First-principles data

Calculations on eta-Mn3N2 (I4/mmm) with r2SCAN+U yield a largest atomic moment of 3.77 μB, a magnetisation of 0.00 T, a size of the spin polarisation at Fermi level of 0.00 % and a lead of parallel spins over the best other order of -249 meV per magnetic atom. As measured, it has an ordered moment of 3.4 μB (for Mn, 11 K, neutron powder diffraction).

Calculations on the gadolinium molybdenum oxide Gd2Mo4O15 (P-1, no. 2) with r2SCAN+U (remark: the magnetic order is undecided) yield a largest atomic moment of 6.88 μB, a magnetisation of 0.00 T and a lead of parallel spins over the best other order of 0.0 meV per magnetic atom.

Calculations on the cobalt zinc silicide Co4ZnSi3 (R3, no. 146) with r²SCAN yield a largest atomic moment of 0.69 μB, a magnetisation of 0.29 T, a size of the spin polarisation at Fermi level of 44 % and a lead of parallel spins over the best other order of 27 meV per magnetic atom.

Calculations on PdB26N27 (P1, no. 1) with r2SCAN+rVV10 yield a largest atomic moment of 0.28 μB, a magnetisation of 0.00 T and a lead of parallel spins over the best other order of -9 meV per magnetic atom.